First-principles data

Task: estimate the PBEsol result for Na₂CdTe₂ [#156].
Answer: cell volume per atom 30 Å³/atom

Task: estimate the PET-OMAD-S (machine-learned potential) result for PbGaAlS₄ [#125].
Answer: Hill shear modulus 21.67 GPa, Young's modulus E in the Hill approximation 55.22 GPa, elastic stiffness c11 63.70 GPa, elastic stiffness c12 27.41 GPa, elastic stiffness c13 20.58 GPa and elastic stiffness c33 108.0 GPa

Task: estimate the r²SCAN result for Ni3Sn [I4/mmm] (-2% biaxial strain in the (110) plane).
Answer: cell volume per atom 12 Å³/atom
Measurements on unstrained Ni3Sn (Fm-3m) find a volume of 13.37 Å³/atom (diffraction).

Q: What does r²SCAN give for Zr₂AlC [#166] (at the lattice parameters of Zr₂GaC)?
A: The density of states within about 0.2 eV of the Fermi energy is 0.314 states/eV per atom, the mean carrier speed at the Fermi energy is 5.450 10⁵ m/s, the isotropically averaged Drude plasma energy is 4.089 eV, the in-plane Drude plasma frequency is 4.696 eV, the ħω_p,c is 2.461 eV and the bulk resistivity × MFP, directional mean is 17.79 10⁻¹⁶ Ω m².